## NaPd3H (Pm-3m)
PBEsol, at 300 K with vibrations results
PBEsol volume at room temperature including vibrational effects: 13.17 Å³ per atom

## ZrSiPo (P4/nmm)
rev-vdW-DF2 results
density: 7.61 g/cm^3
decomposition energy (negative if stable): 0 meV/atom
density of states at the Fermi level: 0.28 per eV per atom

## BaHgTeSe (Cmc21)
r2SCAN results
calculated Kane energy parameter of the lowest vertical band-to-band transition: 2.61 eV
calculated blueshift of the optical absorption onset from the electronic band gap: 0.05 eV

## YSbP4 (P21/m)
r2SCAN results
total magnetic moment per atom: 0.00 μB per atom

## RbCuTiTe3 (C2221)
an independent-particle absorption spectrum (r2SCAN, shifted to HSE06's gap) results
electronic contribution to the relative permittivity at the independent-particle level: 7.18
IPA birefringence Δn(0) in the static limit: 0.319
independent-particle refractive index in the long-wavelength limit: 2.68
spread in the absorption edge across light polarizations: 0.09 eV
calculated blueshift of the optical absorption onset from the electronic band gap: 0.26 eV

## BeB2C2 (Pbcn)
HSE06 results
calculated Eg: 2.17 eV

## ScHf3C4 (Pm-3m)
PBEsol results
logarithmic average phonon frequency ω_log: 40.4 meV
twice the first moment of the Eliashberg function α²F(ω): 580 meV²

## Nd3ZrSb5 (P63/mcm)
r2SCAN results
density: 7.53 g/cm^3
decomposition energy (negative if stable): 56 meV/atom
density of states at the Fermi level: 0.39 per eV per atom

## CaTeO3 (Pnma)
r2SCAN, averaged at 300 K results
⟨mh*⟩: 1.52 m_0

## ZnAsSe3 (R-3)
r2SCAN+rVV10 results
density: 5.28 g/cm^3
decomposition energy (negative if stable): 137 meV/atom
E_coh: 2.83 eV per atom

## Ra2CaBr6 (P-62m)
r2SCAN+rVV10 results
calculated Eg: 3.87 eV

## K2PdH3 (Immm)
r2SCAN+rVV10 results
formation energy per atom: -0.29 eV per atom

## Sn2GeBr6 (R-3m)
r2SCAN+rVV10 results
density: 4.54 g/cm^3
decomposition energy (negative if stable): 50 meV/atom
E_coh: 2.90 eV per atom

## LaO(IO3) (Cc)
r2SCAN results
high-frequency dielectric constant ε∞: 4.42

## CrMoO6 (C2)
r2SCAN+rVV10 results
density: 3.99 g/cm^3
E_coh: 5.14 eV per atom

## TlHgTaF6 (F-43m)
r2SCAN results
volume: 24.1 Å³ per atom

## Na2Ba3Te2F4 (I4/mmm)
the Wannier-Mott model (on r2SCAN's masses and permittivity) results
Eb (Wannier-Mott): 0.340 eV
a_exc (Wannier-Mott): 5.7 Å

## lithium disilicate (Pbcn)
r2SCAN results
density: 2.51 g/cm^3
decomposition energy (negative if stable): 2 meV/atom
E_coh: 5.80 eV per atom
expt.: Li2Si2O5 (phase not stated): density 2.454 g/cm³

## silicon disulfide (Pna21)
r2SCAN results
volume: 22.1 Å³ per atom
expt.: SiS2 (I-42d): volume 21.34 Å³/atom (diffraction)

## ice XI (water)
r2SCAN, for one domain at 0 K results
magnitude of the longitudinal piezoelectric coefficient d33 along c: 11.7 pC/N

## Sb2AsS2 (C2/m)
r2SCAN+rVV10 results
volume: 24.5 Å³ per atom
expt.: volume 24.04 Å³/atom (diffraction)

## PbHfS3 (R3c)
r2SCAN+rVV10 results
formation energy per atom: -1.30 eV per atom

## Cs3SbTe3 (R3m), temperature: 300
Boltzmann equation in PET-MAD (on a structure that the potential relaxed and DFT didn't) results
Λ50 at room temperature (phonon BTE, MLIP): 5.3 nm

## NiMn4S5 (I4/m)
r2SCAN+rVV10 results
largest principal effective mass of holes: 0.48 m_0
energy separation between the highest and second-highest valence bands at the VBM k-point: 0.01 eV
smallest splitting between the lowest and next conduction bands near the conduction band minimum: 0.01 eV
smallest energy separation to the next band among states near the valence band maximum: 0.01 eV

## chalcopyrite silver indium sulfide (I-42d)
a calculation of effective masses (r2SCAN on HSE06's structure, without spin-orbit coupling) results
⟨mh*⟩: 0.86 m_0
electron DOS mass: 0.14 m_0
m*e along the lightest axis: 0.14 m_0
m*e along the heaviest axis: 0.16 m_0
energy of the next band above the CBM at the same k-point, relative to the CBM: 2.33 eV
hole DOS mass: 0.95 m_0

## Zr2Os5IrB (I4mm)
time-dependent LDA results
main EELS peak energy (TDDFT): 27.3 eV

## TiCu2Zn (Fm-3m)
linear response in r2SCAN results
electron-phonon mass enhancement parameter λ: 0.24

## hexagonal Li2O2 (P63/mmc)
optB86b-vdW results
calculated Eg: 2.11 eV
expt.: optical gap 3.0 eV (powder, 295 K, UV/Vis diffuse reflectance)

## MgTiB4 (P6/mmm)
r2SCAN results
density: 3.52 g/cm^3
decomposition energy (negative if stable): 24 meV/atom
E_coh: 5.82 eV per atom
density of states at the Fermi level: 0.13 per eV per atom

## NdY2O3Br3 (P-3m1)
r2SCAN+rVV10 results
remark: 4f moments left out
total magnetic moment per atom: 0.00 μB per atom

## BaMg2PdPt (I4mm)
LDA results
volume: 21.6 Å³ per atom

## SrBi2O(BO3)2 (P63)
r2SCAN, on the structure from r2SCAN, of the electrons alone, at long wavelengths results
refractive index n (r2SCAN): 2.069
birefringence Δn (r2SCAN): 0.188